Calculated properties

Formula	Symmetry	System	Theory	Remark	Result	experiment
NiSi2	Fm-3m	(111) surface, 15.6 Å film	DFT-LDA	-	calculated energy band gap 0.00 eV	-
CdMg2Zn2O5	Cm	-	mBJ	-	calculated energy band gap 2.81 eV	-
ordered W0.5Mo0.5Se2	P-6m2	neutral Se-on-Mo antisite defect (SeMo), 24-atom cell, from the pure elements	vdW-DF-cx	doubtful: it includes the strain energy of another functional's geometry	formation energy E_f 5.39 eV	-
InGaAs2	Cm	-	PET-MAD-S 1.6 (machine-learned potential)	-	maximum zone-centre vibrational frequency of the computational cell 242.5 cm-1	-
ordered AlTe0.5Se0.5	R3m	atomically thin sheet, 3 layers	DFT-LDA	doubtful	ionization potential (IP) 5.07 eV	-
ordered GaP0.5As0.5	R3m	neutral Ga-on-P antisite defect (GaP) (site 2 of 2), 32-atom cell, from the pure elements	SevenNet-l3i5+D3(BJ) (machine-learned potential)	-	formation energy E_f 1.51 eV	-
L12 Ag3Au	Pm-3m	-	WC	-	density of states within about 0.4 eV of the Fermi energy 0.272 states/eV per atom; mixing energy relative to Ag and Au in the Fm-3m structure -47.08 meV atom⁻¹	-
Cd3SSeTe	Imm2	-	PBE+D3(BJ)+SOC	doubtful: the gap is so narrow that the bands may be inverted	m_e* 0.05 mₑ	-
zinc blende gallium(III) phosphide	F-43m	-	MACE-MPA-0 (machine-learned potential)	-	volume per atom 20.9 Å³ per atom	volume = 20.24 Å³/atom (diffraction)
4H-silicon carbide	P6_3mc	Al atom occupying a Si lattice site (AlSi) (site 1 of 2), 1 in 16	GGA-PBE	-	ΔE_sub 1.62 eV	-
lithium iodide (LiI)	Fm-3m	(110) surface, 4.3 Å film	r2SCAN+D3(BJ)	-	conduction band minimum below the vacuum level 1.79 eV	LiI (Fm-3m): electron affinity = 1.4 eV
ordered In0.2Ga0.8As	R3m	(11-20) surface, 8.1 Å film	GGA-PBEsol	-	average nearest-neighbour interatomic distance 2.454 Å; separation of the film's two opposite outermost atomic planes 7.144 Å; shortest interatomic contact 2.421 Å	-